Simulation summary

compound; symmetry; case; experiment; functional; remark; result
GaSe; P-6m2; +1.2% uniaxial strain along [11-20]; unstrained GaSe (epsilon (2H) layered polytype, P-6m2): band gap = 1.95 eV (optical absorption); HSE06@PBE; -; calculated bandgap 1.40 eV
ReS8V3; P-6m2, #187; pressurized to 0.5 GPa; -; PBE; -; net magnetization 0.15 μB per atom
Al3GaN4; P-43m, #215; (001) plane strained biaxially by +0.8%; -; PBEsol; -; static k value 9.0
Ga2Nb3; P4/mbm, #127; -; -; PBEsol; -; DOS near E_F (about ±0.2 eV) 0.395 states/eV per atom
ZrS2; -; sheet, +2% biaxial strain in its plane; -; PBEsol; -; wavenumber of the lowest-lying optical phonon at the Brillouin zone centre (negative if imaginary) 153.4 1/cm
Si2TiV; Pmmm, #47; shear strain of +2.4% between the [100] and [010] directions; -; PBEsol; -; calculated bandgap 0.00 eV
orthorhombic PtSi; -; -1.6% uniaxial strain parallel to [001]; unstrained PtSi (Pnma): volume = 14.79 Å³/atom (diffraction); PBE; -; mean atomic volume 15.3 Å3/atom
Al2BGaP4; Pmm2, #25; -; -; PBEsol; -; wavenumber of the lowest-lying optical phonon at the Brillouin zone centre (negative if imaginary) 97.54 1/cm
ReSe4Ti; P-6m2, #187; -; -; rev-vdW-DF2; -; "lattice parameter a 3.429 angstrom; unit-cell edge length c 12.41 angstrom; ρ 7.227 g cm⁻³; avg. NN distance r_NN 2.546 angstrom"
inverse Heusler Fe2NiSi; -; pressurized to 10 GPa; -; PET-OMat-S (machine-learned potential); -; mean atomic volume 10.7 Å3/atom
Cs2SnGeI6; P4/m; -3% uniaxial strain along [100], other dimensions held; -; PBEsol; -; "avg. NN distance r_NN 3.134 angstrom; minimum distance from Ge to its nearest neighbors 2.901 angstrom; longest Ge bond length in the first coordination shell 3.051 angstrom"
AgMgN; F-43m, #216; -; -; PET-OMat-S (machine-learned potential); without LO-TO splitting; highest Γ-point phonon frequency 223 1/cm
AlB3N4; Imm2, #44; pressurized to 1 GPa; -; PBE0@PBE; -; calculated bandgap 4.46 eV
B2 AuY; Pm-3m; -; volume = 22.54 Å³/atom (diffraction); PET-MAD-S 1.6 (machine-learned potential); -; mean atomic volume 23.3 Å3/atom
InN2Ti; C2/m, #12; +0.5% uniaxial strain parallel to [010]; -; PBE; -; "DOS near E_F (about ±0.2 eV) 0.423 states/eV per atom; strain energy 0.259 meV atom⁻¹; uniaxial normal stress (compression negative) 1.528 GPa"
HgSe6Zn5; Pm, #6; (001)-plane biaxial strain: +2%, cell clamped out of plane; -; mBJ; -; m_e* 0.18 m0
wurtzite CdS; -; -1.6% uniaxial strain parallel to [11-20]; unstrained CdS (P63mc): volume = 25.12 Å³/atom (diffraction); WC; -; mean atomic volume 24.4 Å3/atom
CdZnSe2; P3m1; -; -; PBEsol; -; wavenumber of the lowest-lying optical phonon at the Brillouin zone centre (negative if imaginary) 40.35 1/cm
MoReS3Se; -; sheet, +1.5% uniaxial strain along the shortest lattice vector, other dimensions fixed; -; PBE; -; DOS near E_F (about ±0.2 eV) 0.518 states/eV per atom
LaO4PbSc; I4mm, #107; +1.5% uniaxial strain parallel to [001]; -; PBE; -; m_e* 0.45 m0
Sr3Mn2WO9; P63mc; -; -; PBE+U; -; calculated gap between occupied and unoccupied bands at the sampled k-points (may overestimate the band gap, reported as 0 below 0.1 eV) 0.98 eV
CdCl2-type Cl2Co; -; (0001) plane strained biaxially by -1.5%; unstrained Cl2Co (R-3m): ordered moment = 3.15 μB (for Co, 4.2 K); LDA; -; maximum spin magnetic moment on a single atom 2.399 μ_B
δ3-MoN; -; (0001) plane strained biaxially by +2%; -; rev-vdW-DF2; -; DOS near E_F (about ±0.4 eV) 0.382 states/eV per atom
AlTaO4; Cmc21; -; AlTaO4 (alumotantite, Pbcn): density = 7.47 g/cm³; PBE; -; "ρ 6.146 g cm⁻³; avg. NN distance r_NN 1.849 angstrom; lattice parameter a 3.629 angstrom; lattice parameter b 16.12 angstrom; unit-cell edge length c 5.025 angstrom"